DFT results

| compound | space group | system | theory | remark | result | expt. |
|---|---|---|---|---|---|---|
| Cd3SSe2(10-10) slab | P-3m1 | 3.4 Å slab | optB88-vdW | - | IP 4.78 eV | - |
| YScInN3 | Imm2 | (010) surface, 7.0 Å film | optB88-vdW | - | IP 4.14 eV | - |
| PtZnAl4(100) slab | I422 | 6.1 Å slab | GGA-PBE | doubtful | density of electronic states g(E) within roughly 0.2 eV on either side of the Fermi level 0.549 states/eV per atom | - |
| Al3FeCo2Ni2 | I4mm | neutral Co_Al center (site 1 of 3), supercell of 32 atoms | GGA-PBE | - | density of electronic states g(E) within roughly 0.4 eV on either side of the Fermi level 0.644 states/eV per atom; spin polarization around the Fermi energy -28.94 %; M_tot per cell 22.29 μ_B; highest spin moment of any atom 2.747 μ_B | - |
| ordered Hf0.5Ti0.5N | P4/mmm | - | LDA | doubtful: it includes the strain energy of another functional's geometry | heat of formation -2.38 eV atom⁻¹ | - |
| TiTaRu4Al2(11-20) slab | R-3m | 4.3 Å slab | GGA-PBEsol | - | work function φ 4.74 eV | - |
| SnPt2S6 | C2/m | sheet, 2 layers | PET-OMAD-S+D3(BJ) (machine-learned potential) | - | energy of cleavage 0.60 J m⁻² | - |
| InTe | P63/mmc | 2D sheet, thickness 1 layer | HSE | - | electron affinity χ 3.60 eV | - |
| ordered Mg0.75Zn0.25O(11-20) slab | P3m1 | 4.9 Å slab | GGA-PBE | - | surface energy σ 1.22 J m⁻² | - |
| ordered In1.5Ga0.5SeS2 | P1 | - | GGA-PBE | - | Se–neighbour distance averaged over the 4 closest atoms 2.728 Å | - |
| Ru2PtNi(010) slab | C2/m | 6.7 Å slab | GGA-PBE | - | surface energy σ 2.39 J m⁻² | - |
| MnCoPd2 | Pmmm | - | MACE-MPA-0 (machine-learned potential) | - | bulk elastic modulus 156 GPa | - |
| ordered PbTe0.25S0.75 | Pm-3m | - | r²SCAN | - | average volume per atom 28.8 A^3/atom | - |
| Si6GeC5 | P31m | neutral Si_C center (site 2 of 2), supercell of 36 atoms | r²SCAN | - | mean radial shift ⟨Δr⟩ of the defect's first neighbours (negative if inward) 0.258 Å; maximum atomic displacement in the host lattice 0.313 Å | - |
| Co3Al2GeO8 | Imm2 | neutral V_O center (next to 2 Al and 2 Co), vs. pure elements, 28 atoms/cell | GGA-PBE | doubtful: it includes the strain energy of another functional's geometry | formation energy 4.82 eV | - |
| InAlN2 | P3m1 | - | PBE+D3 | - | calculated largest energy gap near the Fermi level 1.019 eV; calculated E_LUMO − E_HOMO 1.019 eV | Al0.5In0.5N (alloy, wurtzite, P63mc): optical gap 2.56 eV (film, sputtered on sapphire, degenerate n-type 10^20-10^21 cm-3, Burstein-Moss shifted) |
| sphalerite ZnSe(110) slab | - | 11.9 Å slab | GGA-PBE | - | IP 5.65 eV | ionisation energy 6.82 eV ((110) face, photothreshold) |
| GeSe2 | I-42d | neutral V_Ge center, supercell of 24 atoms | GGA-PBE | - | mean radial shift ⟨Δr⟩ of the defect's first neighbours (negative if inward) -0.655 Å; maximum atomic displacement in the host lattice 0.909 Å | - |
| wurtzite ZnTe | P63mc | (11-20) surface, 6.4 Å film | GGA-PBEsol | - | mean nearest-neighbor separation 2.581 Å; geometric slab thickness excluding atomic radii 4.624 Å; shortest interatomic contact 2.562 Å | - |
| ReO3 | P6322 | vanadium dopant on a rhenium site, 1-in-6 doping, with +1.5% equibiaxial strain parallel to (0001) | r²SCAN | - | energy of substitution -1.68 eV | - |
| Ag3CrO4Cl | P4/nmm | - | PET-MAD-S 1.6 (machine-learned potential) | - | average volume per atom 15.9 A^3/atom | volume 16.10 Å³/atom (293 K, diffraction) |
| Ta3Si5Ge | C2 | - | GGA-PBEsol | - | Si–neighbour distance averaged over the 14 closest atoms 2.854 Å; Ge–neighbour distance averaged over the 14 closest atoms 2.861 Å | - |
| FeBC(10-10) slab | P63mc | 7.1 Å slab | MACE-MPA-0 (machine-learned potential) | - | surface energy σ 1.68 J m⁻² | - |
| Fe2CoNi | P4/mmm | - | LDA | - | density of electronic states g(E) within roughly 0.2 eV on either side of the Fermi level 1.234 states/eV per atom; spin polarization around the Fermi energy -69.13 %; highest spin moment of any atom 2.506 μ_B | - |
| BiSbBr6 | C2 | 2D sheet, 2 monolayers | vdW-DF-cx | - | electron affinity χ 4.34 eV | - |
| α-Ga(001) slab | - | 13.4 Å slab | GGA-PBEsol | - | mean nearest-neighbor separation 2.493 Å; geometric slab thickness excluding atomic radii 11.11 Å; shortest interatomic contact 2.482 Å | - |
| InSb | P3m1 | neutral In_Sb center, supercell of 36 atoms | r²SCAN | doubtful | M_tot per cell 0.160 μ_B; highest spin moment of any atom 0.014 μ_B | - |
| Sc2Ge2Se5 | P-3m1 | - | rev-vdW-DF2 | - | heat of formation -1.04 eV atom⁻¹ | - |
| TiMo3N4 | P-6m2 | neutral Mo vacancy (site 2 of 2), 32-atom cell | GGA-PBE | - | mean radial shift ⟨Δr⟩ of the defect's first neighbours (negative if inward) 0.041 Å; maximum atomic displacement in the host lattice 0.140 Å | - |
| SnBiSbTe4 | R3m | 2D sheet, 2 monolayers | SCAN | - | electron affinity χ 4.42 eV | - |
| NiRu(110) slab | P4/mmm | 10.9 Å slab | PET-OMat-S (machine-learned potential) | - | surface energy σ 2.45 J m⁻² | - |
| CdO | F-43m | (110) surface, 9.0 Å film | r²SCAN | - | mean nearest-neighbor separation 2.153 Å; geometric slab thickness excluding atomic radii 7.221 Å; shortest interatomic contact 2.088 Å | - |